First-principles data

Crystal & Symmetry & System & Functional & Result & lab value \\
\hline
KZnSb & P-6m2, No. 187 & - & HSE06 & calculated smallest direct gap 1.230 eV & - \\
CsZnAs & C2/m & (010) surface, 6.3 Å film & HSE06 & calculated smallest direct gap 1.363 eV & - \\
Y3ScC2Se2 & P3m1 & (11-20) surface, 7.3 Å film & PBEsol & calculated smallest direct gap 0.996 eV & - \\
(100) CuIrS2 surface & P2/m, No. 10 & 17.7 Å thick & HSE06 & calculated smallest direct gap 1.525 eV & - \\
ZrSe2 (zirconium(IV) selenide) & P63mc, No. 186 & two-dimensional crystal, number of layers: 1 & HSE06+D3 & calculated smallest direct gap 1.906 eV; hole mass (harmonic mean over directions) 0.194 m_e & bulk ZrSe2 (P-3m1): smallest direct gap = 1.61 eV \\
Mg6S5Se & C2/m & (010) surface, 11.1 Å film & HSE06 & calculated smallest direct gap 2.681 eV & - \\
(010) Ca6SeTe5 surface & C2/m, No. 12 & 6.6 Å thick & HISS & calculated smallest direct gap 1.949 eV & - \\
(110) CsH2N surface & P21/m, No. 11 & 9.6 Å thick & HSE06 & calculated smallest direct gap 2.775 eV & - \\